Crystal; Space group; Case; Theory; Remark; Result; experimental value
In₄Pb; C2/m, monoclinic; -; r2SCAN; -; "density of electronic states g(E) within roughly 0.4 eV on either side of the Fermi level 0.438 states/eV per atom; maximum zone-centre vibrational frequency of the computational cell 105.3 cm⁻¹"; -
Sc₂Zn; Cmcm, orthorhombic; -; r2SCAN; without LO-TO splitting; highest phonon wavenumber at q = 0 (without LO–TO splitting) 270 cm⁻¹; -
S₄Se₂Sn₂Ti; P3̄m1, trigonal; -; vdW-DF-cx; -; hole conductivity effective mass (directional harmonic mean) 0.735 m0; -
Mg₂S₃Zn; P3̄m1, trigonal; keeping the Mg₂ZnSe₃ lattice; evGW0@r2SCAN; -; calculated band gap 2.85 eV; -
NbOs₃; Pm3̄m, cubic; -; MACE-MPA-0 (machine-learned potential); without LO-TO splitting; highest phonon wavenumber at q = 0 (without LO–TO splitting) 147 cm⁻¹; -
PtCuAsS2; Cmc21; -; HSE06; doubtful; calculated band gap 0.56 eV; -
ZrS2; P63mc; +3% uniaxial strain along [11-20], other dimensions held; PET-OMat-S+D3(BJ) (machine-learned potential); without LO-TO splitting; highest phonon wavenumber at q = 0 (without LO–TO splitting) 337 cm⁻¹; unstrained ZrS2 (1T trigonal (phase I), P-3m1): highest zone-centre phonon 332.7 cm⁻¹ (powder, Raman scattering)
Al₂N₄SnZn; I4̄2m, tetragonal; -; PET-MAD-S 1.6 (machine-learned potential); -; E_f -0.87 eV atom⁻¹; -
Ge₂STe; Cm, monoclinic; +1.5% (100) biaxial strain, out-of-plane dimension fixed; PBEsol; -; softest optical mode frequency at q = 0 (negative if unstable) 41.98 cm⁻¹; -
PTeY₂; R3̄m, rhombohedral; -; PBEsol; -; mean atomic volume 24.9 Å³/atom; -
AuIr₂Ti; P4/mmm, tetragonal; -; SCAN+rVV10; -; E_f -0.59 eV atom⁻¹; -
Br₆Cs₂Pb; Fm3̄m, cubic; keeping the Cs₂TiBr₆ lattice; HSE06; -; calculated minimum direct energy gap 1.387 eV; -
NaLiBe2P2; P-3m1; -; TASK; -; calculated band gap 2.46 eV; -
BrClH₂Na₄; P2/m, monoclinic; under an applied pressure of 6 GPa; PET-OMAD-S (machine-learned potential); -; softest optical mode frequency at q = 0 (negative if unstable) 67.49 cm⁻¹; -
Sn3Ge5; P-4m2; +0.75% biaxial strain in the (110) plane; r2SCAN; -; relative change in the (110) interplanar spacing -0.619 %; -
GaHf₄InN₂; P6̄m2, hexagonal; -; r2SCAN+D3(BJ); -; density of electronic states g(E) within roughly 0.2 eV on either side of the Fermi level 0.280 states/eV per atom; -
Nb2PdSi2; Immm; +1.5% uniaxial strain along [100]; PBEsol; -; "density of electronic states g(E) within roughly 0.2 eV on either side of the Fermi level 0.332 states/eV per atom; ΔE vs. the undeformed cell 2.359 meV atom⁻¹; uniaxial stress σ (positive in tension) 3.438 GPa"; -
Co₃Fe₂Mn; P4/mmm, tetragonal; -2.4% isotropic strain within the (110) plane; MACE-MPA-0 (machine-learned potential); -; "ΔE vs. the undeformed cell 18.32 meV atom⁻¹; half-trace of the in-plane stress tensor (compression negative) -10.86 GPa"; -
CaGaInS4; P4/nbm; -; PBEsol; -; "softest optical mode frequency at q = 0 (negative if unstable) 55.71 cm⁻¹; mean electronic dielectric constant ε_∞ 6.386; static refractive index n(0) averaged over directions 2.527; birefringence Δn (n_e − n_o) 0.335"; -
AlMgRhTi; F4̄3m, cubic; -; GLLB-SC; doubtful; hole conductivity effective mass (directional harmonic mean) 1.090 m0; -
M'-LuO₄Ta; P2/c, monoclinic; -; LDA; -; calculated minimum direct energy gap 4.205 eV; -
Ag₆Ca₃Ga₂Sr; R3m, rhombohedral; -; PET-MAD-S 1.6 (machine-learned potential); -; mean atomic volume 22.2 Å³/atom; -
Ag₅Sn; P6̄2m, hexagonal; -1% isotropic strain within the (0001) plane; vdW-DF-cx; -; density of electronic states g(E) within roughly 0.2 eV on either side of the Fermi level 0.310 states/eV per atom; -
AgGaHg₂S₂Se₂; Cm, monoclinic; -; r2SCAN; -; mean atomic volume 25.5 Å³/atom; -